Calculated properties

* (110)-oriented cubic Rh₂FeAl surface (space group #225): r2SCAN work function 4.7 eV
* Sc5MgIn3 (space group P63/mcm), (10-11) surface: PBEsol (remark: perhaps lowered by a distortion) surface energy per unit area 1.4 J/m2
* monoclinic Cu₂ZnSiTe₃S (space group #8): r²SCANh average volume per atom 24 Å³ per atom
* cubic Mg₃NiO₄ (space group #221), temperature: 300, mass of: Ni, mass: 24.3: Boltzmann equation in r²SCAN+U, with Ni's mass set to 24.3 mean relative phonon linewidth at 300 K (BTE, r2SCAN+U, one element's mass changed) 0.60 %, relative coherence contribution to the lattice thermal conductivity at 300 K (BTE, r2SCAN+U, mass of one element modified) 2.00 %, four-phonon scattering fraction for heat-carrying phonons at 300 K (BTE, r2SCAN+U, one element's mass changed) 9.0 %, mean free path above which phonons carry half of the heat at 300 K (Boltzmann transport equation, r²SCAN+U, altered mass for one element) 70.6 nm
* tetragonal Pd₄Cu (space group #87): r2SCAN magnetic moment 0.2 μB/atom
* monoclinic AgGe₃Te₄ (space group #6): HSE06 phonon mean free path at which the normalized cumulative κL reaches 0.5 (BTE with HSE06, T = 300 K) 2.3 nm, HSE06-BTE ratio of four-phonon to total scattering for heat-conducting modes at T = 300 K 18.7 %
* rock-salt ScSe (space group Fm-3m): r2SCAN average volume per atom 20 Å³ per atom [experimental value: volume = 20.09 Å³/atom (diffraction)]
* orthorhombic MgSn₂O₃ (space group #63): r2SCAN magnetic moment 0.0 μB/atom
* orthorhombic HfTe₅ (space group #63): r2SCAN photon-energy span of the hyperbolic band 0.00 eV, chroma √(a*² + b*²) 8, lightness in CIE L*a*b* colour space 71, red–green coordinate a* 1, b* value 7, solar absorptance of a flat surface 52 %
* Hf4Fe2In5 (space group Pbam): r2SCAN formation energy per atom -0.2 eV/atom
* InCr(BO3)2 (space group R-3): r2SCAN shear modulus 97 GPa, modulus of elasticity in tension 248 GPa
* trigonal Mo₂TeSe₃ (space group #156): Boltzmann equation in r²SCAN+rVV10 (remark: relaxed again to a volume 10% larger than its try's) Wigner coherence term as a fraction of the total lattice thermal conductivity at 300 K (r2SCAN, Boltzmann transport) 0.16 %, ratio of κL in the most conductive direction to that in the least conductive at 300 K (Boltzmann transport, r²SCAN) 22.11, minimum over directions of the lattice thermal conductivity (LTC) at 300 K using r²SCAN with a dispersion correction 1.74 W/m·K, mean phonon Γ/ω (r2SCAN+vdW, 300 K) 0.3 %, average κL at 300 K (BTE, r2SCAN) 26.28 W/m·K
* ilmenite-type ZnTiO3 (space group R-3): r²SCAN+U magnetic moment 0.0 μB/atom
* rhombohedral Y₂Hf₂N₃ (space group #166): r2SCAN magnetic moment 0.0 μB/atom
* Hf2ZnN (space group P63/mmc), no spin: r2SCAN average volume per atom 16 Å³ per atom
* cubic V₃Te (space group #223): r2SCAN intermediate-to-maximum principal plasma frequency ratio 1, solar absorptance of a flat surface 37 %, T_vis (daylight, 200 nm thick film) 0.00 %, Q_LSP (−ε′/ε″) at 555 nm 0.17, reflectivity at 555 nm 64 %, polarised reflectance contrast ΔR at 555 nm 0 points
* orthorhombic Sr₂Mg₅Ag₅ (space group #47): r2SCAN average volume per atom 24 Å³ per atom
* Cu2ZnSiTeSe3 (space group Cm): AMSET without the carriers' screening of phonons (r²SCAN's bands fitted to HSE06's, with spin-orbit coupling) μe (n = 10¹⁹ cm⁻³, 600 K, AMSET) 128 cm2/V·s
* rhombohedral Ni₂InNbO₆ (space group #146): r²SCAN+U incompressibility 182 GPa
* (101̄0)-oriented trigonal Y₂MgZn₃ surface (space group #164): r2SCAN surface energy per unit area 1.2 J/m2
* rhombohedral CaBi₂Te₄ (space group #166): r²SCAN with the gap of HSE06, with independent particles largest principal refractive index in the long-wavelength limit 3.66, E0 (Wemple-DiDomenico model) 3.1 eV
* tetragonal Ag₂AlBS₄ (space group #82): an optimally tuned hybrid (PBE-based) tuned short-range Hartree–Fock exchange fraction 29.3 %, spread of the Wannier function used for tuning 2.14 Å²
* triclinic Sc₄Al₄O₁₁ (space group #1): derived from AMSET without the carriers' screening of phonons (r²SCAN's bands fitted to HSE06's, with spin-orbit coupling), and from the phonons' Boltzmann equation (r²SCAN) peak n-type ZT at 900 K with the lattice thermal conductivity scaled from 300 K 0.039
* cubic Li₂CdGe (space group #225): r²SCAN+rVV10 unscreened plasma frequency along a 6.51 eV, ħω_p,b 6.51 eV, c-axis plasma frequency 6.51 eV, maximum plasma frequency over all directions 6.51 eV